Simulation summary

CaF2-type cobalt disilicide, at a pressure of 15 GPa / PBE / electronic DOS in a window of about ±0.2 eV centered on the Fermi energy: 0.321 states/eV per atom / average Fermi velocity: 7.770 10⁵ m/s
Cs2AgSbCl6 double perovskite [Fm-3m] / MACE-MPA-0 (machine-learned potential) / mean atomic volume: 32.4 A^3/atom [measured: volume = 30.32 Å³/atom (213 K, diffraction)]
L21 Ag<sub>2</sub>InY / LDA / calculated band gap: 0.00 eV
quartz (silicon(IV) oxide) [P3<sub>1</sub>21], +1% (0001) biaxial strain / mBJ / conduction-band effective mass: 0.57 mₑ [measured: SiO2 (amorphous): electron mass = 0.5 m_e (film, tunnelling effective mass, thermally grown thin oxide, Fowler-Nordheim tunnelling)]
alpha-GeTe [R3m], -1% biaxial strain in the (0001) plane / PBEsol / cell length a: 4.118 Å / c: 10.57 Å / calculated density: 6.424 g/cc / avg. NN distance r<sub>NN</sub>: 2.814 Å / minimum first-shell distance around Ge: 2.814 Å / longest Ge bond length in the first coordination shell: 3.119 Å [measured: unstrained GeTe (R3m): density = 6.14 g/cm³; unstrained GeTe (rhombohedral distorted rocksalt, R3m): a = 4.165, c = 10.67 Å (309 K, hexagonal setting, neutron powder diffraction)]
MgSeTe<sub>2</sub>Zn<sub>2</sub> [I-4m2] / PBEsol / heat of formation: -0.59 eV atom⁻¹
ordered CdS<sub>0.5</sub>Se<sub>0.5</sub> [P-4m2], +2% uniaxial strain parallel to [001] / HSE06@PBE / calculated band gap: 1.59 eV
NaCl-type potassium iodide / PBE / incompressibility: 11 GPa [measured: bulk modulus = 11.7 GPa (NaCl structure, 298 K, adiabatic)]
sodium tin phosphide NaSnP [P6<sub>3</sub>mc] / LDA / calculated minimum vertical band gap: 1.245 eV
Ru-Pt-Ag-Ga compound RuPtAgGa [F-43m] / r2SCAN (remark: without LO-TO splitting) / ω<sub>max</sub>(Γ): 210 1/cm
rock salt yttrium monoselenide [Fm-3m], +2% (001) biaxial strain / PBEsol / calculated density: 5.839 g/cc / avg. NN distance r<sub>NN</sub>: 2.836 Å / minimum first-shell distance around Se: 2.836 Å / longest Se bond length in the first coordination shell: 2.901 Å / strain perpendicular to the (001) plane: -0.320 %
CsCl-type RuTi, +1% (001) biaxial strain / MACE-MPA-0 (machine-learned potential) / mean atomic volume: 14.8 A^3/atom [measured: unstrained RuTi (Pm-3m): volume = 14.47 Å³/atom (diffraction)]
2H delafossite copper indium oxide / PBEsol (remark: without LO-TO splitting) / ω<sub>max</sub>(Γ): 710 1/cm [measured: CuInO2 (3-layer polytype, R-3m): highest zone-centre phonon = 678 cm⁻¹ (powder, Raman)]
HfTiN2 [R3m] / PBE / mean atomic volume: 13.5 A^3/atom
AlGeLiO<sub>4</sub> [I-4] / PET-MAD-S 1.6 (machine-learned potential) / VRH shear modulus G: 36.97 GPa / Young's modulus (Voigt–Reuss–Hill average): 92.93 GPa / elastic tensor component C<sub>11</sub>: 88.08 GPa / elastic tensor component C<sub>12</sub>: 35.21 GPa / elastic tensor component C<sub>13</sub>: 58.11 GPa / elastic tensor component C<sub>33</sub>: 115.1 GPa
tungsten vanadium nitride WVN<sub>2</sub> [P-6m2] / PBEsol / elastic tensor component C<sub>13</sub>: 188.8 GPa / elastic tensor component C<sub>33</sub>: 855.0 GPa / elastic tensor component C<sub>44</sub>: 205.6 GPa / Drude ħω_p (rms average over x, y and z): 5.417 eV / ω<sub>p</sub> (basal plane): 5.247 eV / ħω_p,c: 5.741 eV
hafnium vanadium nitride Hf<sub>3</sub>VN<sub>4</sub> [P4/mmm] / LDA / electronic DOS in a window of about ±0.2 eV centered on the Fermi energy: 0.506 states/eV per atom / spin polarization near E<sub>F</sub>: 3.80 %
Heusler HfNi<sub>2</sub>Sn / PBEsol / incompressibility: 172 GPa
γ-Cu<sub>3</sub>Sn / r2SCAN / calculated density: 9.133 g/cc / avg. NN distance r<sub>NN</sub>: 2.634 Å / cell length a: 6.082 Å / average distance from the Sn site to its 8 nearest neighbors: 2.634 Å [measured: a = 6.117 Å (D0_3); Cu3Sn (orthorhombic Cu3Ti type, Pmmn): density = 8.9 g/cm³]
Ta-W compound TaW<sub>2</sub> [P-3m1] / PBE / mean atomic volume: 16.7 A^3/atom
Al-Cu compound AlCu<sub>3</sub> [Pmmm] / RPBE / mean atomic volume: 13.1 A^3/atom
calcium zinc antimonide CaZn<sub>2</sub>Sb<sub>2</sub> [P-3m1], +1% (0001) biaxial strain / PBEsol (remark: doubtful) / electronic DOS in a window of about ±0.2 eV centered on the Fermi energy: 0.057 states/eV per atom
HfO2 [P3221] / LDA / mean atomic volume: 23.4 A^3/atom [measured: HfO2 (P21/c): volume = 11.53 Å³/atom (diffraction)]
Al<sub>2</sub>AsInP<sub>2</sub> [I-4m2] / PBEsol / calculated density: 3.709 g/cc / avg. NN distance r<sub>NN</sub>: 2.422 Å / cell length a: 4.011 Å / c: 17.01 Å / average distance from the As site to its 4 nearest neighbors: 2.456 Å
Ga2BAs2Sb [I-4m2] / PBEsol / incompressibility: 76 GPa
ordered ZnTe<sub>0.25</sub>Se<sub>0.75</sub> [P-43m] / PET-OMAD-S (machine-learned potential) / mean atomic volume: 23.7 A^3/atom
PdSe [P63/mmc] / r2SCAN / resistivity ρ at 300 K: 42.0 μΩ-cm
sodium platinum hydride Na<sub>2</sub>PtH<sub>4</sub> [I4/mmm], +1% (001) biaxial strain / PBEsol / incompressibility: 24 GPa
zinc-blende BP [F-43m], +1.6% uniaxial strain along [001] / LDA / hole effective mass m<sub>h</sub>* harmonically averaged over directions: 0.282 mₑ / strain-induced change in total energy: 2.844 meV atom⁻¹ / uniaxial tensile stress (negative in compression): 5.234 GPa
zinc blende carborundum / LDA / heat of formation: -0.27 eV atom⁻¹ [measured: formation enthalpy = -62.7 kJ/mol, or -0.325 eV/atom (3C, 298 K)]
NiAs-type nickel monoantimonide / PBEsol / electronic DOS in a window of about ±0.2 eV centered on the Fermi energy: 0.521 states/eV per atom / average Fermi velocity: 6.581 10⁵ m/s / VRH shear modulus G: 56.72 GPa / Young's modulus (Voigt–Reuss–Hill average): 148.6 GPa / elastic tensor component C<sub>11</sub>: 196.8 GPa / elastic tensor component C<sub>12</sub>: 105.3 GPa
RuCu2 [I4/mmm], on the lattice of RuAl2 / PBEsol / electronic DOS in a window of about ±0.2 eV centered on the Fermi energy: 1.194 states/eV per atom / average Fermi velocity: 2.761 10⁵ m/s / spin polarization near E<sub>F</sub>: -32.08 % / maximum local spin moment: 1.130 μ_B